Computed values

PBEsol+SOC predicts that Ag1 Al1 Cu1 in No. 156 (under 9 GPa pressure) has a theoretical band gap of 0.00 eV. PET-OMAD-S (machine-learned potential) gives ordered Sn₀.₅Ge₀.₅ in No. 216 (ε_biax = -3% in the (001) plane) a lowest zone-centre optic mode frequency (negative when imaginary) of 233.3 1/cm. DFT (PBEsol) predicts that ordered W₀.₁₂₅Mo₀.₈₇₅N in No. 156 (ε_biax = +1% in the (0001) plane) has a cell volume per atom of 10.0 Å³/atom. Measurements on NaGdS2 (R-3m) find a volume of 23.27 Å³/atom (diffraction). DFT-LDA gives NaGdS2 in R-3m a cell volume per atom of 21.7 Å³/atom. DFT (PBEsol) gives Ir2 Mo2 Ni1 Si4 in No. 156 (constrained to the Mo₂Co₂NiSi₄ lattice) a density of states within about 0.2 eV of the Fermi energy of 0.449 states/eV per atom. DFT (PBE) predicts that GaAlS3 in C2/m has an enthalpy of formation of -0.82 eV per atom. rev-vdW-DF2 gives S4 Ta1 W1 in No. 187 a cell volume per atom of 18.6 Å³/atom. DFT (PBEsol) predicts that MgIn3 in Pm-3m has a C44 of 11.40 GPa, a ν_H of 0.403, an isotropic aggregate V_P of 3.022 km/s, a transverse acoustic velocity v_T in polycrystalline form of 1.220 km/s and a θ_D from elastic constants of 142.9 K. rev-vdW-DF2 predicts that rock-salt PbSe in Fm-3m (+1% uniaxial strain along [110]) has an E_strain of 0.469 meV per atom and a tension-positive uniaxial stress of 0.535 GPa. MACE-MPA-0 (machine-learned potential) gives Pb1 Se1 Sn1 Te1 in No. 123 (ε_biax = -1.5% in the (001) plane) a cell volume per atom of 31.0 Å³/atom. MACE-MPA-0 (machine-learned potential) predicts that N1 Ru1 V1 in No. 119 has an enthalpy of formation of -0.31 eV per atom. PET-OMat-S (machine-learned potential) predicts that CdMnS2 in P3m1 (remark: not the ground state) has a cell volume per atom of 24.1 Å³/atom. SevenNet-0 (machine-learned potential) predicts that ordered Mg₀.₅Zn₀.₅Sc₂O₄ in No. 216 (remark: without LO-TO splitting) has a maximum zone-center phonon frequency (no LO-TO splitting) of 596 1/cm. PET-MAD-S 1.6 (machine-learned potential) gives blue gold (AuIn₂) a shear modulus (VRH average) of 15.17 GPa, a VRH-averaged elastic modulus E of 42.14 GPa, a C11 of 79.59 GPa, a C12 of 55.10 GPa, a C44 of 17.51 GPa and a ν_H of 0.389. PET-OMAD-S (machine-learned potential) gives Ag1 Br3 Cl3 Cs2 In1 in No. 65 an enthalpy of formation of -1.31 eV per atom. SevenNet-0 (machine-learned potential) predicts that Cs6O2BrI in P4/mmm has an enthalpy of formation of -1.30 eV per atom.